formula, symmetry, system, method, result, experiment
tetragonal Mg₂PdH₂, I4/mmm, -, r²SCAN, crystallographic density Dx 4.55 g cm⁻³; energy above the convex hull of competing phases 133 meV atom⁻¹; cohesive energy (E_coh) 2.75 eV per atom; density of states at the Fermi energy 0.08 per eV per atom, -
tetragonal NaRh₂As₂, I4/mmm, -, r²SCAN, average volume per atom 19.2 Å3/atom, -
hexagonal Ca₅Sb₃H, P6₃/mcm, spin polarization neglected, HSE, ΔEf -1.08 eV per atom, -
tetragonal AcSbTe₃Se, P4mm, -, r2SCAN+rVV10, average volume per atom 31.0 Å3/atom, -
rhombohedral BeTiO₃, R3c, -, HSE, calculated direct gap Eg^dir 4.27 eV, -
monoclinic Ca₃In₂N₄, C2/c, -, r²SCAN, ΔEf -0.63 eV per atom, -
LiCo2AuO4, P-3m1, -, r2SCAN+U, ΔEf -1.28 eV per atom, -
rock-salt ZnO, Fm3̄m, -, HSE, average volume per atom 9.8 Å3/atom, "ZnO (P63mc): volume = 11.90 Å³/atom (293 K, diffraction)"
cubic MgCu₄In, F4̄3m, -, r²SCAN, mean absorption cross section per unit volume of a small sphere in water at wavelengths from 700 to 1350 nm 6.2 μm² per μm³; mean absorption cross section per unit volume of a small sphere in water at wavelengths from 400 to 700 nm 14.1 μm² per μm³, -
β-GaS, P63/mmc, -, HSE, magnetic moment per atom 0.00 μB/atom, -
tetragonal Hg₆Nb₆O₁₉Se₂, I4₁/amd, -, r²SCAN, average volume per atom 13.9 Å3/atom, -
KSnAs, P63mc, -, r2SCAN+rVV10, effective hole mass mh* along the direction of largest mass 1.75 m_e; vertical energy spacing from the valence band edge to the next band below 0.83 eV; minimum CB to CB+1 separation ΔE_min around the CBM 0.56 eV; smallest energy separation to the next band among states near the valence band maximum 0.69 eV; mean effective mass m* of the heavier charge carrier 0.41 m_e; electron–hole directional contrast 15.7, -
tetragonal ScTaO₄, I4₁md, -, r²SCAN, low-frequency dielectric constant 39.1, -
tetragonal Tl₂MgBr₄, I4/mmm, -, r2SCAN+rVV10, ΔEf -1.24 eV per atom, -
orthorhombic YBi₂Te, Cmcm, -, rev-vdW-DF2, crystallographic density Dx 8.36 g cm⁻³; energy above the convex hull of competing phases 91 meV atom⁻¹; density of states at the Fermi energy 0.38 per eV per atom, -
ZrNb7, R-3m, -, r²SCAN, crystallographic density Dx 8.29 g cm⁻³; energy above the convex hull of competing phases 42 meV atom⁻¹; cohesive energy (E_coh) 6.30 eV per atom; density of states at the Fermi energy 1.41 per eV per atom, -
monoclinic Ba₂Sn₂Se₃S, Pm, -, r2SCAN+rVV10, magnetic moment per atom 0.00 μB/atom, -
trigonal SrPb₂Cl₆, P31m, -, vdW-DF-cx, ΔEf -1.77 eV per atom, -
monoclinic InS, C2/m, -, "r2SCAN+rVV10, averaged at 300 K", average hole effective mass 0.41 m_e, -
triclinic BiSbCl₄, P1, -, r2SCAN+rVV10, crystallographic density Dx 4.50 g cm⁻³; cohesive energy (E_coh) 2.70 eV per atom, -
tetragonal CsLi₂TlI₄, P4̄m2, -, r²SCAN, ΔEf -1.31 eV per atom, -
orthorhombic KGeBrF₂, Pnma, -, r2SCAN+rVV10, ΔEf -2.13 eV per atom, -
monoclinic Rb₂ZrO₃, C2/m, -, HSE, calculated direct gap Eg^dir 5.01 eV, -
rhombohedral K₄CdAs₂, R3̄m, -, r2SCAN+rVV10, calculated band-gap energy 0.96 eV, -